First-principles data

GGA-PBEsol predicts that Sn1 Zr3 [P6₃/mmc] has a volume of 21.5 Å³/atom. In experiments on Sn1 Zr3 (Pm-3n), the volume is 22.31 Å³/atom (diffraction).

HSE gives Hg1 In4 Se1 Te2 [P2/m] a density of states within about 0.4 eV of the Fermi level of 0.323 states/eV per atom.